First-principles data

At the RPBE level, the (100) surface of Ga3NSb2 (space group I-4m2) (7.8 Å film) shows a density of states within about 0.2 eV of the Fermi energy of 0.161 states/eV per atom.
According to vdW-DF-cx, the (11-20) surface plane of CuPt-ordered InGaSb2 (8.9 Å film) has a valence band maximum below the vacuum level of 4.51 eV.
According to PBE, the (11-20) surface of Ga3PAsSb (space group P3m1) (4.1 Å film) has a mean distance to the closest neighbouring atom of 2.414 Å, a slab thickness d between the centres of the outermost atoms of 3.054 Å and a shortest interatomic distance of 2.316 Å.
According to MS2, a two-dimensional crystal of PtPdSe2TeS (remark: doubtful) has a valence band maximum below the vacuum level of 5.48 eV.
According to PBEsol, IrPt4 (space group I4/m) has a density of states within about 0.2 eV of the Fermi energy of 1.620 states/eV per atom.
According to WC, the (010) surface plane of GaAl3PAs3 (space group Cm) (8.0 Å film) has a surface energy per unit area of 0.80 J/m².
According to optB86b-vdW, a two-dimensional crystal of MoReS2Te2 (space group Cm) (1 layer) (remark: doubtful) has a work function of 3.85 eV.
At the r2SCAN level, Li substituting for Ni (site 4 of 4) in MnFe2Ni9 (space group P4/mmm) (11.1% Li) shows a density of states within about 0.4 eV of the Fermi energy of 0.487 states/eV per atom, a spin polarization near the Fermi level of -43.22 %, a net spin magnetic moment per cell of 14.95 μB and a max. atomic spin moment ms of 3.709 μB.
At the r2SCAN+D4 level, a two-dimensional crystal of BiSbTe3 (space group Cm) (1 layer) shows an electron affinity χ of 4.17 eV.
At the PBE level, TiBiAl2O6 (space group R3) shows a ρ_calc of 6.368 g/cm^3, a mean distance to the closest neighbouring atom of 1.960 Å, a unit-cell edge length a of 5.227 Å, a lattice constant c of 13.45 Å and an average bond length from Al to its 6 closest atoms of 1.950 Å.
According to LAK, the neutral Cu vacancy in RuCuAl4 (space group R-3m) (24-atom cell, from the pure elements) (remark: doubtful: it includes the strain energy of another functional's geometry) has a defect formation enthalpy ΔHf of 1.09 eV.
According to PBEsol, GaIn2B5N8 (space group Pm) has an effective mass of electrons of 0.48 m₀.
At the r2SCAN+rVV10 level, a two-dimensional crystal of SnPtSe4 (space group C2/m) (2 layers) shows an energy of cleavage of 0.30 J/m².
At the rVV10 level, AuP2I (space group Pmma) (remark: doubtful: it includes the strain energy of another functional's geometry) shows a heat of formation of 0.04 eV atom⁻¹.
At the r2SCAN level, Mg3Cu2Ag3 (space group C222) shows a density of states within about 0.4 eV of the Fermi energy of 0.266 states/eV per atom.
At the MACE-MPA-0 (machine-learned potential) level, Ti substituting for Sc (site 1 of 2) in Sc2InAlN4 (space group P2/m) (under -0.5% of biaxial strain in the (001) plane (on the ordered crystal's own axes), 1 in 8) shows a ΔE_sub of 0.40 eV.
According to PBE+D3(BJ), Br substituting for Se (site 3 of 3) in Sn4S5Se3 (space group P3m1) (11.1% Br) has a unit-cell edge length a of 3.734 Å, a lattice constant c of 23.60 Å, a ⟨dNN⟩ (dopant site, 3-fold coordination) of 2.890 Å and a lattice volume change on a per-atom basis of 0.514 %.
At the r2SCAN level, Cd2Zn4S3Te2Se (space group Cm) shows a heat of formation of -0.71 eV atom⁻¹.
According to r2SCAN+rVV10, Janus SnSSe (space group P3m1) has a calculated bandgap of 1.21 eV. As measured, SnSSe (alloy, P-3m1) has a band gap of 1.59 eV (nanostructure, diffuse reflectance).
According to PBEsol, rutile iridium(IV) oxide has a density of states within about 0.4 eV of the Fermi energy of 0.469 states/eV per atom.
According to PBEsol, CuInW2O8 (space group C2/c) has a heat of formation of -1.85 eV atom⁻¹.
According to PET-OMat-S (machine-learned potential), Ti2Nb2C3N (space group I4/mmm) has an atomic volume of 10.8 Å^3/atom.
According to PBEsol, the (100) surface of Hf3ZrTi2N6 (space group C2/m) (14.1 Å film) has a density of states within about 0.2 eV of the Fermi energy of 0.400 states/eV per atom.
At the PBE level, the neutral Ga vacancy (next to 3 N) in Ga4N2PAs (space group P3m1) (32-atom cell) shows an average outward movement of the atoms coordinating the defect site of 0.233 Å and a displacement d_max of the most displaced host atom of 0.424 Å.
At the SevenNet-l3i5 (machine-learned potential) level, the (10-10) surface of hexagonal Pd2Ge (space group P-62m) (17.3 Å film) shows a surface energy per unit area of 0.98 J/m².
At the r2SCAN level, the (010) surface plane of tantalum(V) oxide (Ta2O5) (space group Cmmm) (19.7 Å film) shows an electron affinity χ of 4.57 eV. Experimentally, Ta2O5 (phase not stated) has an electron affinity of 3.3 eV.
According to LDA, a neutral native N interstitial in TaVN (space group P4/nmm) (24-atom cell) has a density of states within about 0.4 eV of the Fermi energy of 0.445 states/eV per atom.
According to r2SCAN, neutral antisite Pt on the Ti sublattice in LT-TiPtGe (24-atom cell) has a calculated maximum gap around the Fermi energy of 0.338 eV and a calculated E_LUMO − E_HOMO of 0.000 eV.
According to PBEsol, a two-dimensional crystal of NbWTe3S (remark: doubtful) has a work function of 4.79 eV.
At the LDA level, a two-dimensional crystal of HfSn2Se6 (space group C2/m) (2 layers) shows a calculated direct gap Eg,dir of 0.511 eV.
According to rev-vdW-DF2, a two-dimensional crystal of tin(II) sulfate (SnSO4) (space group Pnma) (2 layers) has a mean distance to the closest neighbouring atom of 1.611 Å, a distance between the outermost atomic planes of 9.581 Å and a mean spacing of neighbouring layers of 4.301 Å.
According to optB86b-vdW, Sb substituting for Ge (site 3 of 3) in 6H-germanium carbide (space group P63mc) (1 in 18) has a calculated maximum gap around the Fermi energy of 1.760 eV and a calculated E_LUMO − E_HOMO of 0.000 eV.